| Compound | Symmetry | System | Method | Remark | Result | expt. |
|---|---|---|---|---|---|---|
| LiRhAl2 | Fm-3m, no. 225 | -1% equibiaxial strain in (001) | DFT (PBEsol) | - | lowest optical phonon at the zone centre (negative if imaginary) 214.9 cm⁻¹ | - |
| ZrTi4V2N7 | R3m, no. 160 | +1% equibiaxial strain in (0001) | DFT (PBE) | - | lattice constant a 3.044 Å; lattice constant c 51.32 Å; density 5.839 g/cm³; mean distance to the nearest neighbour 2.124 Å; shortest distance from Ti to its first shell of neighbours 2.119 Å; longest distance from Ti to its first shell of neighbours 2.149 Å | - |
| 2H-SiC | P63mc | - | SevenNet-0 (machine-learned potential) | - | volume 10.5 Å³ per atom | volume = 10.34 Å³/atom (diffraction) |
| HfSiP2Br2 | Pm | at 0.5 GPa | rev-vdW-DF2 | - | volume 24.6 Å³ per atom | - |
| Ba2MnOF6 | Cc, no. 9 | - | PBE+U | - | lattice constant a 11.46 Å; lattice constant b 9.421 Å; lattice constant c 7.047 Å; β of the conventional cell 125.7 ° | - |
| SnSi2O6 | C2, no. 5 | using the Si2GeO6 cell parameters | r2SCAN meta-GGA | - | electron effective mass 0.54 electron masses | - |
| ordered Al0.5Ga0.5P | Pmm2, no. 25 | - | SevenNet-l3i5 (machine-learned potential) | - | energy relative to the P-4m2 order with 22% unlike pairs -0.715 meV/atom | - |
| V3FeO4F4 | Ama2, no. 40 | - | PBE+U | - | lattice constant a 12.43 Å; lattice constant b 6.687 Å; lattice constant c 6.692 Å | - |
| ordered Ge0.25Si0.75 | R3m, no. 160 | (0001) plane strained biaxially by +3%, remaining dimensions unchanged | GFN1-xTB (tight binding) | - | lowest optical phonon at the zone centre (negative if imaginary) 83.26 cm⁻¹ | - |
| CrB-type ZrNi | - | pressurized to 15 GPa | DFT (PBEsol) | - | density of states within about 0.2 eV of the Fermi level 0.703 states/eV per atom; mean Fermi velocity 3.103 10⁵ m/s; melting point 1579 K | ZrNi (B33 (CrB type), Cmcm) at ambient pressure: melting point = 1533 K |
| ScInAl4N6 | Cm, no. 8 | -1.5% equibiaxial strain in (010) | PW91 | - | theoretical band gap 2.96 eV | - |
| berlinite-type GaPO4 | - | - | DFT (PBE) | - | lattice constant a 5.010 Å; lattice constant c 11.26 Å; density 3.354 g/cm³; mean distance to the nearest neighbour 1.596 Å; shortest distance from O to its first shell of neighbours 1.547 Å; longest distance from O to its first shell of neighbours 1.547 Å | a = 4.873, c = 11.032 Å (173 K, diffraction), density = 3.567 g/cm³ (trigonal) |
| HfSnGeSiO8 | P-1 | - | PET-MAD-S 1.6 (machine-learned potential) | - | volume 10.4 Å³ per atom | - |
| TiVMnCo | P4mm, no. 99 | - | DFT (PBEsol) | - | formation energy -0.31 eV per atom | - |
| TiTaSi2 | Pmm2, no. 25 | - | PET-OMAD-S (machine-learned potential) | doubtful: it relaxed to a cell whose proportions differ from the given one's by over 8% | lowest optical phonon at the zone centre (negative if imaginary) 173.0 cm⁻¹ | - |
| orthorhombic BaTiO3 | - | (100) plane strained biaxially by +2.4%, remaining dimensions unchanged | rigid-ion Morse (force field) | doubtful | lowest optical phonon at the zone centre (negative if imaginary) 177.6 cm⁻¹ | - |
| Fe7CoMnNi5 | P4mm, no. 99 | - | r2SCAN meta-GGA | - | density of states within about 0.4 eV of the Fermi level 0.651 states/eV per atom; spin polarisation near the Fermi level -41.11 %; largest spin moment on one atom 2.936 μB | - |
| ZnSiN2 | R3m, no. 160 | - | DFT (PBEsol) | doubtful | static dielectric constant 10.9 | - |
| LuAl3O6 | R3 | - | MACE-MPA-0+D3(BJ) (machine-learned potential) | - | formation energy -3.36 eV per atom | - |
| AlCu | R-3m, no. 166 | -2% equibiaxial strain in (0001) | DFT (PBEsol) | - | lattice constant a 2.693 Å; lattice constant c 12.33 Å; density 5.822 g/cm³; mean distance to the nearest neighbour 2.577 Å; shortest distance from Al to its first shell of neighbours 2.577 Å; longest distance from Al to its first shell of neighbours 2.693 Å | unstrained AlCu (body-centered orthorhombic): density = 5.13 g/cm³ |
| Zr2FeIr5B2 | P4/mbm, no. 127 | - | DFT (PBE) | - | lattice constant a 9.180 Å; lattice constant c 3.285 Å | - |
| MgLa2O4 | I4/mmm | +0.8% biaxial strain in the (001) plane | r2SCAN meta-GGA | - | electron effective mass 0.57 electron masses | - |
| KScZr2O6 | I-42m, no. 121 | pressurized to 4.5 GPa | DFT (PBEsol) | - | theoretical smallest direct gap 3.379 eV | - |
| ZrSiC2 | R3m, no. 160 | - | HSE06@PBE | - | theoretical band gap 1.77 eV | - |
| Cd2Re2O7 | Fd-3m | - | PET-OMat-S (machine-learned potential) | - | volume 12.7 Å³ per atom | volume = 12.13 Å³/atom (diffraction) |
| MgCdSSe | R3m | - | GLLB-SC | - | hole mass (harmonic mean over directions) 0.508 m_e | - |
| InGa2P2As | P3m1, no. 156 | - | LDA+SOC | doubtful: it includes the strain energy of another functional's geometry | formation energy -0.27 eV per atom | - |
| Cs2AgYCl6 | Fm-3m, no. 225 | -1% equibiaxial strain in (001) | DFT-LDA | - | theoretical smallest direct gap 3.853 eV | - |
| TiSnSe4 | - | two-dimensional structure | DFT-LDA | - | density of states within about 0.2 eV of the Fermi level 0.211 states/eV per atom | - |
| La2CuTiS6 | Fm-3m, no. 225 | - | DFT (PBEsol) | - | formation energy -1.34 eV per atom | - |
| 2H-WSe2 | P6_3/mmc, no. 194 | - | DFT-LDA | - | lowest optical phonon at the zone centre (negative if imaginary) 25.22 cm⁻¹ | - |
| ordered Mg0.5Zn0.5O | R-3m, no. 166 | -2.4% equibiaxial strain in (0001) | PBE0@PBE | - | theoretical smallest direct gap 5.430 eV | Mg0.5Zn0.5O (alloy, P63mc): band gap = 4.5 eV (film) |